HSE06 hybrid DFT predicts that intermetallic TiRh₇ (space group Fm3̄m, cubic) ((001) plane strained biaxially by +1%) (remark: without LO-TO splitting) has an ω_max(Γ) of 257 cm^-1.
PET-OMat-S (machine-learned potential) gives RuRh2Ga3 (space group P4/mmm) (remark: without LO-TO splitting) an ω_max(Γ) of 237 cm^-1.
DFT (PBEsol) gives intermetallic ZrPdAl₂ (space group Cmcm, orthorhombic) (remark: without LO-TO splitting) an ω_max(Γ) of 394 cm^-1.
DFT (PBEsol) predicts that K2NaLiSe2 (space group P-4m2) (remark: without LO-TO splitting) has an ω_max(Γ) of 287 cm^-1.
DFT (PBEsol) gives intermetallic MoPd (space group Pmma, orthorhombic) (remark: without LO-TO splitting) an ω_max(Γ) of 220 cm^-1.
HSE06 hybrid DFT gives Sc2InGaN4 (space group Pm) (on the lattice of Sc2InAlN4) (remark: without LO-TO splitting) an ω_max(Γ) of 680 cm^-1.
HSE06+D3 predicts that Li₂H₆PtO₆ (space group P3̄, trigonal) ((0001) plane strained biaxially by -1.5%) (remark: without LO-TO splitting) has an ω_max(Γ) of 3681 cm^-1.
HSE06 hybrid DFT predicts that intermetallic YLaInSn (space group F4̄3m, cubic) (fixed CaLaInSn cell) (remark: without LO-TO splitting) has an ω_max(Γ) of 109 cm^-1.
rVV10 gives 2H-NbS₂ (+1% [112̄0] uniaxial strain) (remark: without LO-TO splitting) an ω_max(Γ) of 382 cm^-1. When unstrained NbS2 (3-layer polytype, R3m) is measured, the highest zone-centre phonon is 450 cm⁻¹ (Raman spectroscopy).
DFT (PBEsol) gives niobium gold gallium carbide (Nb₄AuGaC₂) (space group P6̄m2, hexagonal) (remark: without LO-TO splitting) an ω_max(Γ) of 657 cm^-1.
r2SCAN meta-GGA gives alpha-MgSO₄ (remark: without LO-TO splitting) an ω_max(Γ) of 1244 cm^-1. Measurements on MgSO4 (Pnma) find a highest zone-centre phonon of 1256 cm⁻¹ (powder, Raman spectroscopy).
r2SCAN meta-GGA predicts that rhombohedral BiAlO3 (space group R3c) (remark: without LO-TO splitting) has an ω_max(Γ) of 743 cm^-1.
HSE06 hybrid DFT predicts that Mg₂Zn₂SeTe₃ (space group P4̄m2, tetragonal) (remark: without LO-TO splitting) has an ω_max(Γ) of 310 cm^-1.
PET-MAD-S 1.6 (machine-learned potential) predicts that Pb6SnS7 (space group R-3m) (remark: without LO-TO splitting) has an ω_max(Γ) of 243 cm^-1.
PET-MAD-S 1.6+D3(BJ) (machine-learned potential) predicts that In2S3 (space group R-3c) (+0.5% biaxial strain in the (10-10) plane) (remark: without LO-TO splitting) has an ω_max(Γ) of 351 cm^-1. Experimentally, unstrained In2S3 (tetragonal defect spinel, I41/amd) has a highest zone-centre phonon of 367 cm⁻¹ (Raman scattering).
Stillinger-Weber (force field) predicts that Cd₈S₆TeSe (space group Pm, monoclinic) (fixed Hg₈S₆TeSe cell) (remark: without LO-TO splitting) has an ω_max(Γ) of 373 cm^-1.
DFT (PBEsol) gives BaHgAsH (space group P4/nmm, tetragonal) (remark: without LO-TO splitting) an ω_max(Γ) of 774 cm^-1.
PET-OMat-S (machine-learned potential) predicts that Cs₂ZnSiTe₄ (space group I4̄2m, tetragonal) (remark: without LO-TO splitting) has an ω_max(Γ) of 346 cm^-1.
r²SCAN+D3(BJ)-ATM predicts that KSrRhH6 (space group F-43m) (+1% biaxial strain in the (110) plane) (remark: without LO-TO splitting) has an ω_max(Γ) of 1902 cm^-1.
HSE06 hybrid DFT gives YFeSi (space group P4/nmm) (remark: without LO-TO splitting) an ω_max(Γ) of 386 cm^-1.
MACE-MPA-0 (machine-learned potential) predicts that vanadium tungsten oxide (VWO₅) (space group Amm2, orthorhombic) (fixed RuWO₅ cell) (remark: without LO-TO splitting) has an ω_max(Γ) of 793 cm^-1.
r²SCAN+D3(BJ) predicts that Ga2TeS (space group P63mc) (remark: without LO-TO splitting) has an ω_max(Γ) of 314 cm^-1.
r2SCAN meta-GGA gives zirconium cobalt silicide (Zr₂CoSi₂) (space group C2/m, monoclinic) (+1.6% [010] uniaxial strain) (remark: without LO-TO splitting) an ω_max(Γ) of 411 cm^-1.
SevenNet-l3i5 (machine-learned potential) gives indium yttrium oxide (InYO₂) (space group R3̄m, rhombohedral) (remark: without LO-TO splitting) an ω_max(Γ) of 544 cm^-1.
DFT (PBEsol) predicts that intermetallic CoPd₃Ni₄ (space group P4/mmm, tetragonal) (remark: without LO-TO splitting) has an ω_max(Γ) of 266 cm^-1.
PET-OMAD-S (machine-learned potential) gives MgCdZn2S4 (space group P-42m) (+1% biaxial strain in the (001) plane) (remark: without LO-TO splitting) an ω_max(Γ) of 349 cm^-1.
PET-OMat-S (machine-learned potential) gives Li₂BaSbP (space group I4mm, tetragonal) (remark: without LO-TO splitting) an ω_max(Γ) of 338 cm^-1.
DFT (PBEsol) gives magnesium lead zinc telluride (MgPb₅ZnTe₇) (space group R3m, rhombohedral) (fixed MgCd₅ZnTe₇ cell) (remark: without LO-TO splitting) an ω_max(Γ) of 265 cm^-1.
HSE06 hybrid DFT gives CdS (space group R3m) (+1.5% biaxial strain in the (0001) plane) (remark: without LO-TO splitting) an ω_max(Γ) of 290 cm^-1. Experimentally, CdS (F-43m) has a highest zone-centre phonon of 246 cm⁻¹ (film, 4.1 nm, 100 K, in situ resonant Raman).
PET-MAD-S 1.6 (machine-learned potential) predicts that Pb₂Cd₂S₃Te (space group Cm, monoclinic) (+0.8% [010] uniaxial strain) (remark: without LO-TO splitting) has an ω_max(Γ) of 236 cm^-1.
r2SCAN meta-GGA gives intermetallic InCu (space group P6₃/mmc, hexagonal) (pressurized to 20 GPa) (remark: without LO-TO splitting) an ω_max(Γ) of 327 cm^-1.
DFT (PBEsol) gives magnesium iridium phosphide (Mg₂Ir₂P) (space group P4/mbm, tetragonal) (remark: without LO-TO splitting) an ω_max(Γ) of 422 cm^-1.